[GLLB-SC] rutile MgF2 in P42/mnm: mean electron mass = 0.60 m_e
[PBE] Li2CN2 in I4/mmm, +2% uniaxial strain along [001]: mean electron mass = 0.74 m_e
[PBEsol] Li2O in Fm-3m, +2% biaxial strain in the (001) plane, other dimensions held: mean electron mass = 0.52 m_e
[rSCAN] ordered K0.25Li0.75I in Pm-3m: mean electron mass = 0.32 m_e
[LDA] InGaP2 in P3m1, on the lattice of InAlP2: mean electron mass = 0.08 m_e; vs experiment: InGaP2 (alloy, F-43m): electron mass 0.092 m_e (film, optically detected cyclotron resonance)
[r2SCAN+SOC] ScAl2N3 in P3m1, on the lattice of GaAl2N3: mean electron mass = 1.05 m_e
[LDA] GaAlP2 in I-42d (remark: doubtful): mean electron mass = 0.34 m_e
[PBE+D4] magnesite (MgCO3) in R-3c, -1% biaxial strain in the (0001) plane: mean electron mass = 1.15 m_e
[r2SCAN] antifluorite dirubidium selenide in Fm-3m, -2.25% (001) biaxial strain: mean electron mass = 0.33 m_e
[PBE+D3] antifluorite dipotassium telluride, (001) in-plane biaxial strain of +2%, no out-of-plane cell relaxation: mean electron mass = 0.30 m_e
[PBEsol] MgO3Zn2 in I4/mmm: mean electron mass = 0.23 m_e
[PBE] LuO3Y in P3m1: mean electron mass = 0.46 m_e